formula  space group  method  average volume per atom [Å3/atom]  measured
Rb2Mn(SO4)F3  P21/c  r2SCAN+U  16.3  volume 16.07 Å³/atom (diffraction)